{"compound": "HfSeTe", "system": "two-dimensional (2D) nanosheet, isotropic in-plane strain of +1.2%", "method": "GGA-PBE", "remark": "without LO-TO splitting", "highest zone-center phonon [cm⁻¹]": 198}
{"compound": "Cs2HfMgBr6", "space_group": "P-3m1, No. 164", "method": "RPBE", "formation energy [eV per atom]": -1.66}
{"compound": "Sc3In2Ga3", "space_group": "P-6m2, No. 187", "system": "uniaxial ε_[0001] = +2%, ε_⊥ = 0", "method": "LDA", "mean distance to the nearest neighbour [Å]": 2.884, "shortest distance from In to its first shell of neighbours [Å]": 2.979, "longest distance from In to its first shell of neighbours [Å]": 3.162}
{"compound": "rutile TiO2", "space_group": "P42/mnm", "method": "r²SCAN", "calculated smallest direct gap [eV]": 2.157, "measured": "smallest direct gap = 3.2 eV (rutile)"}
{"compound": "Sn2Cd2P2IBr", "system": "two-dimensional (2D) nanosheet, keeping the Sn2Ge2P2IBr lattice", "method": "LDA", "remark": "doubtful", "work function [eV]": 5.00}
{"compound": "B1 TaC", "method": "GGA-PBE", "bulk modulus [GPa]": 329, "measured": "bulk modulus = 330 GPa (298 K, isothermal)"}
{"compound": "Hf2SSe3", "space_group": "P3m1, No. 156", "method": "PBE+D3(BJ)", "remark": "doubtful: the gap is so narrow that the bands may be inverted", "electron effective mass [electron masses]": 0.42}
{"compound": "cubic PbTiO3", "method": "GGA-PBE", "lowest optical phonon at the zone centre (negative if imaginary) [cm⁻¹]": -183.6, "mean electronic relative permittivity": 8.545, "measured": "PbTiO3 (P4mm): electronic permittivity = 7 (300 K)"}
{"compound": "Mo4SSe7", "space_group": "P3m1, No. 156", "system": "biaxially strained by -2% in the (0001) plane", "method": "r2SCAN+D3(BJ)", "lattice constant a [Å]": 3.219, "lattice constant c [Å]": 26.07, "density [g/cm³]": 6.877, "mean distance to the nearest neighbour [Å]": 2.493, "shortest distance from Se to its first shell of neighbours [Å]": 2.510, "longest distance from Se to its first shell of neighbours [Å]": 2.517}
{"compound": "ScNbSn4", "space_group": "F222, No. 22", "method": "GGA-PBEsol", "volume [Å³ per atom]": 21.3}
{"compound": "Sn4Ge2Se3Te3", "space_group": "P2/m", "system": "at 8 GPa", "method": "LDA", "volume [Å³ per atom]": 23.7}
{"compound": "beta-Si3N4", "space_group": "P6_3/m, No. 176", "system": "P63 before optimization", "method": "GFN1-xTB (tight binding)", "volume [Å³ per atom]": 11.3, "measured": "volume = 10.40 Å³/atom (295 K, diffraction)"}
{"compound": "Nb2Te3Se", "space_group": "P3m1, No. 156", "method": "GGA-PBE", "calculated band gap [eV]": 0.00}
{"compound": "TiSSe", "system": "two-dimensional (2D) nanosheet, uniaxial ΔL/L_0 = +2.4% along the in-plane direction orthogonal to a shortest lattice vector", "method": "LDA+SOC", "work function [eV]": 5.72}
{"compound": "PbSnSeTe", "space_group": "P4/mmm, No. 123", "system": "[110] axis strained uniaxially by -1%", "method": "LDA", "mean transverse strain [%]": 0.039}
{"compound": "HfSi3O8", "space_group": "C2", "system": "+1.6% uniaxial strain along [001]", "method": "HSE06@PBE", "calculated band gap [eV]": 6.76}
{"compound": "Cd7Ge", "space_group": "P4/mmm, No. 123", "method": "GGA-PBE", "volume [Å³ per atom]": 21.8}
{"compound": "Mn6ZnGeC2", "space_group": "P4/mmm, No. 123", "system": "[001] axis strained uniaxially by +1%", "method": "r²SCAN", "magnetic moment [μB per atom]": 1.26}
{"compound": "CuCoNiAl", "space_group": "F-43m", "method": "GGA-PBE", "remark": "not the ground state", "formation energy [eV per atom]": -0.18}
{"compound": "rock-salt ScN", "space_group": "Fm-3m", "system": "+2% biaxial strain in the (001) plane", "method": "GGA-PBE", "energy relative to the unstrained cell [meV/atom]": 11.16, "mean in-plane stress, positive in tension [GPa]": 7.623}
{"compound": "AlN", "system": "biaxially strained by +1.6% in the (11-20) plane", "method": "GGA-PBEsol", "calculated smallest direct gap [eV]": 3.974, "measured": "unstrained AlN (wurtzite, P63mc): band gap = 6.1 eV (0 K)"}
{"compound": "Nb3MoN4", "space_group": "P-6m2, No. 187", "method": "RPBE", "remark": "doubtful: it includes the strain energy of another functional's geometry", "formation energy [eV per atom]": -0.96}
{"compound": "Co8GeSi7", "space_group": "Pm, No. 6", "method": "PET-OMat-S (machine-learned potential)", "remark": "without LO-TO splitting", "highest zone-center phonon [cm⁻¹]": 412}
{"compound": "Ge2Ga2Te5", "space_group": "P-3m1", "system": "+3% biaxial strain in the (0001) plane, other dimensions held", "method": "rev-vdW-DF2", "remark": "doubtful", "density of states within about 0.2 eV of the Fermi level [states/eV per atom]": 0.372, "energy relative to the unstrained cell [meV/atom]": 13.92}